DFT results

Calculations on orthorhombic PdSeS (#19) with DFT-HSE06 yield a computed electronic band gap of 0.81 eV. Experimentally, PdSeS (alloy, Pbca) has a band gap of 0.65 eV.

With DFT-PBE, we obtain for tetragonal Nd<sub>2</sub>MgO<sub>2</sub>Se<sub>2</sub> (#137) a ΔH<sub>f</sub> of -2.46 eV/atom.

With DFT-PBE, we obtain for orthorhombic LiTa<sub>2</sub>WB<sub>6</sub> (#38) a magnetic moment per atom of 0.00 μ_B/atom.

With DFT-r2SCAN, we obtain for orthorhombic Cs<sub>2</sub>AgAuO<sub>2</sub> (#69) a density ρ of 6.15 g/cm3, an energy relative to competing phases of -9 meV atom⁻¹ and a cohesive energy (E<sub>coh</sub>) of 3.14 eV/atom.

Calculations on orthorhombic AuCOCl (#63) with r2SCAN+rVV10 yield a ΔH<sub>f</sub> of -0.53 eV/atom.

With DFT-PBE, we obtain for cubic NaCuTe (#216) an average volume per atom of 22.4 Å³/atom. In experiments on NaCuTe (P4/nmm), the volume is 22.73 Å³/atom (diffraction).

Calculations on trigonal GdZnSn (#156) with DFT-r2SCAN yield a max. atomic moment of 7.19 μB, a μ_0M_s of 1.20 T, an unsigned degree of spin polarisation at E<sub>F</sub> of 2 % and an energy of the lowest non-ferromagnetic order relative to the ferromagnetic state of 3 meV per magnetic atom.

Calculations on cubic LiAgS (#216) with r2SCAN+rVV10 yield a density ρ of 4.63 g/cm3, an energy relative to competing phases of 50 meV atom⁻¹ and a cohesive energy (E<sub>coh</sub>) of 3.38 eV/atom.

With DFT-HSE06, we obtain for KErTe2 (R-3m) (remark: 4f levels left out) a computed electronic band gap of 1.95 eV.

With DFT-r2SCAN, we obtain for orthorhombic BaPdBi (#62) an average volume per atom of 28.9 Å³/atom.

With r2SCAN+U, we obtain for CsK2FeO4 (I-42m) a ΔH<sub>f</sub> of -1.47 eV/atom.

With DFT-r2SCAN, we obtain for orthorhombic Mg<sub>2</sub>Ni<sub>5</sub>B<sub>4</sub> (#69) a density ρ of 5.58 g/cm3, an energy relative to competing phases of 140 meV atom⁻¹, a cohesive energy (E<sub>coh</sub>) of 4.91 eV/atom and an electronic DOS g(E<sub>F</sub>) of 0.34 per eV per atom. In the lab, B2MgNi2.5 (alloy, P6222) shows a density of 5.34 g/cm³ (measured density).

Calculations on AlB2-type calcium disilicide with DFT-r2SCAN yield a magnetic moment per atom of 0.00 μ_B/atom.

With DFT-HSE06, we obtain for trigonal ZnBe<sub>2</sub>N<sub>2</sub> (#164) an average volume per atom of 7.6 Å³/atom.

Calculations on tetragonal Sr<sub>3</sub>Ni<sub>2</sub>O<sub>6</sub> (#139) with r2SCAN+U yield an average volume per atom of 13.2 Å³/atom.

Calculations on orthorhombic LiCuAsO<sub>4</sub> (#74) with DFT-r2SCAN yield a magnetic moment per atom of 0.00 μ_B/atom.

With DFT-PBE, we obtain for InZr2F9 (P321) a density ρ of 3.05 g/cm3, an energy relative to competing phases of -6 meV atom⁻¹ and a cohesive energy (E<sub>coh</sub>) of 5.48 eV/atom.

Calculations on CeMg2C2 (P-3m1) with DFT-r2SCAN yield a density ρ of 4.71 g/cm3, an energy relative to competing phases of 141 meV atom⁻¹ and a cohesive energy (E<sub>coh</sub>) of 4.57 eV/atom.

Calculations on RbBiCdTe3 (Cmcm) with r2SCAN+rVV10 yield a magnetic moment per atom of 0.00 μ_B/atom.

Calculations on trigonal Ni<sub>2</sub>FeO<sub>6</sub> (#162) with r2SCAN+U yield a magnetic moment per atom of 0.00 μ_B/atom.

With r2SCAN+U+rVV10, we obtain for orthorhombic MgMn<sub>2</sub>Cl<sub>6</sub> (#58) a ΔH<sub>f</sub> of -1.79 eV/atom.

Calculations on Li2AgNbO4 (I-42m) with DFT-HSE06 yield a computed electronic band gap of 3.68 eV.

Calculations on orthorhombic sodium hydrosulfide (#40) with DFT-r2SCAN yield an average volume per atom of 22.0 Å³/atom.

Calculations on triclinic NaB<sub>4</sub>F<sub>13</sub> (#1) with DFT-r2SCAN yield a computed electronic band gap of 9.15 eV.